Computed values

Experiment gives FeSi2 (P4/mmm) a volume of 12.47 Å³/atom (diffraction).
Q: What does SG4 give for linzhiite (FeSi2)?
A: The V/N is 12 A^3/atom.

Q: What does EAM (force field) give for Ti3Al2 (R-3m)?
A: The V/N is 18 A^3/atom.